First-principles data

Be1 Cd1 Hg2 Te4 (I-4) by SG4 → formation energy -0.2 eV/atom
ordered Mg0.5Cd0.5Se (P-4m2), (001) biaxial strain, ε = -1.2% by WC → energy relative to the unstrained cell 1.128 meV/atom, mean in-plane stress, positive in tension -0.516 GPa
AlB2P2As (I-4m2), +2% biaxial strain in the (001) plane by GW (G₀W₀@r²SCAN) → calculated smallest direct gap 1.530 eV
Mo1 S8 Sn2 W1 (P3m1) by DFT-HSE06 (remark: doubtful: the gap is so narrow that the bands may be inverted) → hole mass (harmonic mean over directions) 0.733 m_e
Au5 Pt1 (C2/m), at 4 GPa by DFT-r2SCAN → longest distance from Pt to its first shell of neighbours 2.919 Å, change in volume -2.228 %
Ti3Zn2Ga (P-3m1), on the lattice of Sc3Zn2Ga by DFT-HSE06 → density of states within about 0.2 eV of the Fermi level 0.605 states/eV per atom
Ga1 Pd2 Si1 (P4/mmm) by DFT-r2SCAN → resistivity from phonons at 300 K (in the basal plane) 18.91 μΩ cm, resistivity from phonons at 300 K (along c) 22.34 μΩ cm, electron-phonon coupling constant λ 0.690, electrons' mean free path at 300 K 5.513 nm
Pd2AuCu (P4/mmm) by MACE-MPA-0 (machine-learned potential) (remark: without LO-TO splitting) → highest zone-center phonon frequency 197 cm-1
Ag1 Al1 Se2 (P3m1), keeping the AgAlS2 lattice by EV93 → mean electronic relative permittivity 8.905, long-wavelength refractive index (mean over directions) 2.984, birefringence (extraordinary less ordinary index) 0.100; vs experimental value: unstrained Ag1 Al1 Se2 (chalcopyrite, I-42d): refractive index 2.47
MnFe2Pb3 (Cmmm) by DFT-HSE06 → calculated band gap 0.0 eV
ordered In0.8Al0.2P (Imm2), keeping the In4AlAs5 lattice by DFT-HSE06 → calculated band gap 1.2 eV; vs experimental value: In0.8Al0.2P (P63mc): band gap 1.8 eV (nanostructure, 300 K, broad cathodoluminescence peak assigned to the shell)
Ga1 In3 Se2 Te2 (Cm) by DFT (LDA) → volume 31 Å³/atom
Cs1 Ge1 Hg1 Rb1 Se4 (I-4) by DFT (LDA) → mean electron effective mass 0.26 m_e
Mo2IrNi (Pmmm) by DFT-HSE06 → density of states within about 0.4 eV of the Fermi level 0.509 states/eV per atom
Ga1 Li2 (Cmcm), +1% [010] uniaxial strain by r²SCAN+SOC → volume 15 Å³/atom; vs experimental value: unstrained Ga1 Li2 (Cmcm): volume 15.83 Å³/atom (diffraction)
Cu2 Ru1 (Immm) by MACE-MPA-0 (machine-learned potential) → shear modulus (Hill average) 56.99 GPa, Young's modulus (Hill average) 155.7 GPa, Poisson's ratio (Hill average) 0.366, longitudinal speed of sound in a polycrystal 5.207 km/s, transverse speed of sound in a polycrystal 2.394 km/s, elastic Debye temperature 344.2 K